First-principles data

r2SCAN meta-GGA predicts that TiFe₂Ba₃O₉ (P3m1, #156) (remark: the magnetic order is undecided) has a magnetic moment of 0.5 μB/atom.

r2SCAN meta-GGA gives Sm₃SrC (Pm3̄m, #221) (remark: 4f moments left out; the magnetic order is undecided) a largest atomic moment of 0.05 μB, a magnetisation of 0.04 T and a size of the spin polarisation at Fermi level of 23 %.

r2SCANh predicts that AgKCO₃ (Ibca, #73) has a volume of 14 Å³/atom. In experiments on it, the volume is 14.58 Å³/atom (293 K, diffraction).

r2SCAN+rVV10 predicts that LuHTe (P6̄m2, #187) has a volume of 18 Å³/atom.

GGA-PBE predicts that GeS (Cmcm) has a density of 4.08 g/cm³, an energy above competing phases of 46 meV/atom and a cohesive energy of 3.62 eV/atom. When GeS (Pnma) is measured, the cohesive energy is 715 kJ/mol, or 3.71 eV per atom (heats of formation). When GeS (amorphous) is measured, the density is 3.31 g/cm³ (red-brown form, specific gravity).

GGA-PBE predicts that TlF (Cmcm) has a formation energy of -1.7 eV/atom. In experiments on TlF (Pbcm), the formation enthalpy is -325 kJ/mol (298 K).

GGA-PBE predicts that PtIrTmSi₂ (P4/nmm, #129) has a density of 12.11 g/cm³ and a states at Fermi level of 0.30 per eV per atom.

r2SCAN meta-GGA predicts that K2YCuSb2 (P-4m2) has a density of 4.11 g/cm³, an energy above competing phases of 64 meV/atom and a cohesive energy of 3.16 eV/atom.

GGA-PBE predicts that ErSeI (Pmmn, #59) has a formation energy of -1.7 eV/atom.

GGA-PBE gives OsWTa₄B₄ (P4/m, #83) a magnetic moment of 0.0 μB/atom.

r2SCAN meta-GGA gives MoLiO₂ (C2/c, #15) a volume of 9 Å³/atom.

r2SCAN+rVV10 predicts that Pb₂SiO₃Cl₂ (I4/m, #87) has a volume of 19 Å³/atom.

a study of an altermagnet's splitting in HSE06 (with r2SCAN's k-mesh correction) predicts that AlV2S4 (I41md) has a mean altermagnetic splitting in HSE06 of 0.053 eV.

GGA-PBEsol gives Rh₂MoNa₃As₃ (P2₁/m, #11) a magnetic moment of 0.0 μB/atom.

r2SCAN meta-GGA gives Mn₂B (Pnma, #62) a largest atomic moment of 2.91 μB, a magnetisation of 0.00 T, a size of the spin polarisation at Fermi level of 0.0 % and a lead of parallel spins over the best other order of -84 meV per magnetic atom.

r2SCAN meta-GGA gives FeLiS₂ (R3m, #160) a magnetic moment of 0.0 μB/atom.

GGA-PBE gives GaTiCo₂ (Fm3̄m, #225) a volume of 12 Å³/atom. In experiments on it, the volume is 12.47 Å³/atom (diffraction).

r2SCANh gives ZrMgCu₂O₄ (I4̄m2, #119) a calculated least direct gap of 2.11 eV, a density of 5.84 g/cm³ and an energy above competing phases of 226 meV/atom.

HSE06 hybrid DFT predicts that BaS₂O₇ (P1̄, #2) has a calculated band gap of 7.3 eV.

r2SCAN+U predicts that KFe2SbO5 (C2/c) has a formation energy of -1.6 eV/atom.

HSE06 hybrid DFT predicts that LaIrH6 (R-3m) has a calculated least direct gap of 4.01 eV and a calculated band gap with spin-orbit coupling of 3.32 eV.

GGA-PBEsol predicts that RhFeNa₂O₆ (R3, #146) (remark: the magnetic order is undecided) has a largest atomic moment of 1.76 μB, a magnetisation of 0.10 T and a lead of parallel spins over the best other order of 0.0 meV per magnetic atom.

r2SCAN meta-GGA predicts that BaTi2As2O (P4/mmm) has a formation energy of -1.8 eV/atom.

HSEsol gives antifluorite Mg₂Ge (Fm3̄m, #225) a calculated least direct gap of 1.76 eV, a density of 3.16 g/cm³ and an energy above competing phases of -70 meV/atom. Measurements on it find a smallest direct gap of 1.64 eV (antifluorite, E0 transition at k = 0, tentative assignment, electroreflectance) and a density of 3.09 g/cm³ (cubic).